According to GGA-PBEsol, B2 AuMg (space group Pm$\bar{3}$m) has a density of states within about 0.2 eV of the Fermi level of 0.275 states/eV per atom, a mean Fermi velocity of 13.07 10⁵ m/s, a shear modulus (Hill average) of 33.56 GPa, a Young's modulus (Hill average) of 89.99 GPa, an elastic constant C11 of 113.0 GPa and an elastic constant C12 of 84.59 GPa.
At the SCAN level, cubic ordered Al$_{0.75}$In$_{0.25}$N (space group Pm$\bar{3}$m) (-3% uniaxial deformation along [110], cell otherwise fixed) shows a mean electron mass of 0.37 m_e.
According to GGA-PBE, monoclinic ordered Ta$_{0.25}$Nb$_{0.75}$Te$_{2}$ (space group P2/m) (remark: doubtful: it includes the strain energy of another functional's geometry) has an energy of formation of -0.35 eV/atom.
According to GGA-PBEsol, YInAlN3 (space group Imm2) has a volume of 11.8 Å³/atom.
According to GGA-PBE, a sheet of HfPtS2Te2 (+1.5% uniaxial strain along a shortest lattice vector, other dimensions held) has a mean distance to the nearest neighbour of 2.573 Å, a height between the outermost atoms of 3.755 Å, a shortest distance from Hf to its first shell of neighbours of 2.542 Å and a longest distance from Hf to its first shell of neighbours of 2.542 Å.
According to rev-vdW-DF2, orthorhombic HPbOCl (space group Pnma) (remark: doubtful) has a hole mass (harmonic mean over directions) of 1.562 m_e.
At the PET-OMAD-S (machine-learned potential) level, trigonal ordered InP$_{0.5}$Sb$_{0.5}$ (space group P3m1) shows an energy of formation of -0.08 eV/atom.
According to HSE06@PBE, monoclinic ordered Mg$_{0.375}$Cd$_{0.125}$Zn$_{0.5}$O (space group Pm) (under biaxial strain of +2.4% in the (001) plane) has a theoretical smallest direct gap of 2.976 eV.
At the PW91 level, cubic ordered K$_{0.5}$Na$_{0.5}$ZnF$_{3}$ (space group Fm$\bar{3}$m) (uniaxially strained by -1.5% along [001]) shows a volume of 13.4 Å³/atom.
According to GGA-PBEsol, rhombohedral ordered RuGe$_{0.25}$Si$_{0.75}$ (space group R3) (under biaxial strain of +1% in the (0001) plane) has a strain normal to the (0001) plane of -0.654 %.
According to r²SCAN, spinel Na$_{2}$MoO$_{4}$ (under biaxial strain of +1% in the (001) plane) has a density of 3.618 g/cm³, a mean distance to the nearest neighbour of 1.944 Å, a shortest distance from Mo to its first shell of neighbours of 1.775 Å, a longest distance from Mo to its first shell of neighbours of 1.775 Å and a strain normal to the (001) plane of -0.575 %. In the lab, unstrained Na2MoO4 (Fd-3m) shows a density of 3.5 g/cm³.
At the mBJ level, orthorhombic PbZrO$_{3}$ (space group Pnma) shows a theoretical smallest direct gap of 3.556 eV.
At the MACE-MPA-0+D3(BJ) (machine-learned potential) level, trigonal Hg$_{3}$Zn$_{3}$S$_{5}$Se (space group P3m1) (under biaxial strain of -1% in the (0001) plane) shows a volume of 22.8 Å³/atom.
According to optB88-vdW, orthorhombic In$_{2}$O$_{3}$ (space group Pnma) (remark: doubtful: the gap is so narrow that the bands may be crossed or inverted) has a theoretical band gap of 0.12 eV. When In2O3 (cubic, Ia-3) is measured, the band gap is 2.6 eV (indirect, forbidden).
At the PET-OMAD-S (machine-learned potential) level, monoclinic SnSi$_{2}$CGe$_{2}$ (space group Cm) shows an energy of formation of 0.25 eV/atom.
According to EAM (force field), α-Ti (space group P63/mmc) (+2.25% uniaxial strain along [0001]) has a lowest optical phonon at the zone centre (negative if imaginary) of 137.5 cm⁻¹.
At the rev-vdW-DF2 level, CdCl2-type NiCl$_{2}$ (+2% (0001) biaxial strain, out-of-plane dimension fixed) (remark: without LO-TO splitting) shows a top optical phonon of 254 cm-1.
At the LDA level, Mg4SSeTe2 (space group P-42m) shows a mean electron mass of 0.19 m_e.
At the r²SCAN level, BiOBr (space group Pnma) (+0.75% biaxial strain in the (001) plane) shows a longest distance from Bi to its first shell of neighbours of 2.261 Å and a strain normal to the (001) plane of -0.443 %.
According to LDA, TiO (space group P-62m) has a density of 5.393 g/cm³, a mean distance to the nearest neighbour of 1.985 Å, a lattice constant a of 4.924 Å, a lattice constant c of 2.810 Å and a shortest distance from Ti to another atom of 1.945 Å. Experiment gives TiO (P-62m) a = 4.994, c = 2.877 Å (single crystal, X-ray diffraction). Experiment gives TiO (phase not stated) a density of 4.92 g/cm³ (293 K).
At the PET-MAD-S 1.6+D3(BJ) (machine-learned potential) level, trigonal YScAlN$_{3}$ (space group P3m1) shows an elastic constant C44 of 136.8 GPa.
According to GGA-PBEsol, layered LiRhO$_{2}$ (space group R$\bar{3}$m) has a density of 6.322 g/cm³, a mean distance to the nearest neighbour of 2.079 Å, a lattice constant a of 3.046 Å, a lattice constant c of 13.91 Å and a mean distance from the Rh site to its 6 nearest neighbours of 2.050 Å. Experiment gives it a = 3.02, c = 14.3 Å (CsCl2I type).
According to r2SCAN+D3(BJ), S3Cl2 (space group P21/c) has a volume of 23.4 Å³/atom.
At the PET-OMAD-S (machine-learned potential) level, orthorhombic ZrTi$_{2}$NbSi$_{8}$ (space group Amm2) shows an energy of formation of -0.66 eV/atom.
At the GGA-PBEsol level, WMo (space group Cmmm) shows a volume of 15.5 Å³/atom.
According to vdW-DF2, Li2CdZnF6 (space group R3) (-0.5% biaxial strain in the (11-20) plane) has an energy relative to the unstrained cell of 0.155 meV/atom and a mean in-plane stress, positive in tension of -0.407 GPa.
At the MACE-MPA-0 (machine-learned potential) level, tetragonal Sr$_{2}$PbTiO$_{6}$ (space group P4/mmm) shows a lowest optical phonon at the zone centre (negative if imaginary) of -280.0 cm⁻¹.
According to SevenNet-0 (machine-learned potential), trigonal NiZnInAs (space group P3m1) (remark: without LO-TO splitting) has a top optical phonon of 257 cm-1.
According to LAK, cubic ordered Si$_{0.625}$Ge$_{0.375}$ (space group P$\bar{4}$3m) (pressurized to 2 GPa) has a hole mass (harmonic mean over directions) of 0.192 m_e.
According to GGA-PBE, TiHfCN (space group P4/mmm) (+0.75% biaxial strain in the (001) plane) has a density of states within about 0.2 eV of the Fermi level of 0.297 states/eV per atom, a mean Fermi velocity of 6.623 10⁵ m/s, an energy relative to the unstrained cell of 2.319 meV/atom and a mean in-plane stress, positive in tension of 4.635 GPa.
At the PET-MAD-S 1.6 (machine-learned potential) level, LiLu4AlSe8 (space group F-43m) shows a shear modulus (Hill average) of 24.92 GPa, a Young's modulus (Hill average) of 64.91 GPa, an elastic constant C11 of 82.45 GPa, an elastic constant C12 of 40.86 GPa and an elastic constant C44 of 28.13 GPa.
According to GGA-PBEsol, orthorhombic AgCuIn$_{2}$ (space group Pmm2) has a density of 8.909 g/cm³, a mean distance to the nearest neighbour of 2.800 Å, a lattice constant a of 3.156 Å, a lattice constant b of 4.282 Å, a lattice constant c of 5.531 Å and a mean distance from the In site to its 12 nearest neighbours of 2.998 Å.